Simulation summary

We ran PBEsol on rhombohedral LaScS2 (space group #166) (on the lattice of LaYS2) and found that its electronic DOS in a window of about ±0.2 eV centered on the Fermi energy is 0.589 states/eV per atom, its Fermi velocity averaged over the Fermi surface is 5.316 10⁵ m/s, its ħω_p (directional average) is 5.118 eV, its in-plane Drude plasma frequency is 4.881 eV, its c-axis Drude plasma frequency is 5.561 eV and its ρ_0λ averaged over transport directions is 12.68 10⁻¹⁶ Ω m². We ran PBEsol on monoclinic BaCuSi2P3 (space group #11) and found that its polycrystalline shear modulus in the Voigt-Reuss-Hill approximation is 27.99 GPa, its Hill-averaged Young's modulus is 69.86 GPa, its VRH Poisson's ratio is 0.248, its polycrystalline longitudinal elastic wave velocity v_l is 4.574 km s⁻¹ and its polycrystalline shear wave velocity is 2.648 km s⁻¹. When orthorhombic ordered Sn0.25Ge0.125Si0.625 (space group #25) is calculated with GFN1-xTB (tight binding), the Debye temperature derived from elastic moduli is 338.2 K. We ran SevenNet-0 (machine-learned potential) on orthorhombic BGaAl3As5 (space group #44) and found that its E_f is -0.27 eV atom⁻¹. Measurements on CuAlS2 (I-42d) find a volume of 18.57 Å³/atom (diffraction). When monoclinic copper aluminium disulphide (space group #5) is calculated with PET-OMAD-S (machine-learned potential), the volume is 20.3 A^3/atom. As measured, unstrained KMgF3 (Pm-3m) has a thermal conductivity of 10 W/(m K) (295 K). When perovskite potassium trifluoromagnesate (space group #221) (+1.12% shear strain between [001] and [110]) is calculated with PBEsol, the lowest zone-center optical phonon frequency (negative if imaginary) is 143.5 1/cm, the Tr(κ_L)/3 at 300 K is 6.109 W/mK and the Tr(κ_L)/3 at 300 K with zero isotopic mass variance is 6.158 W/mK. We ran r2SCAN on orthorhombic Al6CuNi5 (space group #71) and found that its computed band-gap energy is 0.00 eV. In the lab, MgS (Fm-3m) shows a volume of 17.61 Å³/atom (diffraction). We ran optB88-vdW on tetragonal magnesium monosulfide (space group #136) and found that its volume is 24.4 A^3/atom.